Calculated properties

Compound; Space group; System; Theory; Mean atomic volume [A^3/atom]; experiment
Hf3TaO; Pm-3m; +4.5% uniaxial strain along [110]; AM05; 17.2; -
Ca2La4Pd3Pt3; I4/mmm; -; PBEsol; 22.7; -
Y4GaSi3; Cm; -; r2SCAN; 22.3; -
Zn4GaSn; Pmmm; -; r2SCAN; 17.2; -
tetragonal barium molybdate; -; -; PET-MAD-S 1.6 (machine-learned potential); 16.8; volume = 16.67 Å³/atom (298 K, diffraction)
Hf2NbC3; P-3m1; +1.6% uniaxial strain along [0001]; r2SCAN+SOC; 12.1; -
Cd3HgSSe2Te; Cm; -; r2SCAN; 29.5; -
Mg2BN2Br; C2/c; at 2 GPa; r2SCAN; 15.0; -
TiNbVN3; Cm; -; PET-OMAD-S (machine-learned potential); 9.5; -
Cu2GeSTeSe; P21; -; LDA; 21.2; -
Mg3Hf4Zr2; P-1; -; PET-OMAD-S (machine-learned potential); 22.2; -
Hf2BC; Amm2; -; PET-MAD-S 1.6 (machine-learned potential); 12.0; -